Simulation summary

* SrTa2O6 (strontium metatantalate) (space group #12), (010)-oriented surface, d_slab = 3.9 Å: HSEsol computed band gap 4.9 eV; vs lab value: bulk SrTa2O6 (Pnma): band gap = 4.4 eV (powder, diffuse-reflection absorption spectroscopy)